With r²SCAN, we obtain for Cu2Sb-type MnAlGe in P4/nmm, tetragonal (under biaxial strain of -1% in the (110) plane) a volume of 14.6 Å³/atom. Experiment gives unstrained MnAlGe (P4/nmm) a volume of 15.15 Å³/atom (diffraction). With HLE17, we obtain for SrBaTi2N4 in P4mm (remark: doubtful) a mean electron mass of 0.37 m_e. With EAM (force field), we obtain for PtAg3 in P6_3/mmc, hexagonal an elastic constant C44 of 30.82 GPa, a Poisson's ratio (Hill average) of 0.360, a longitudinal speed of sound in a polycrystal of 3.790 km/s, a transverse speed of sound in a polycrystal of 1.771 km/s and an elastic Debye temperature of 235.3 K. Calculations on B4NPAs2 in P-4m2, tetragonal with GFN1-xTB (tight binding) yield a volume of 11.0 Å³/atom.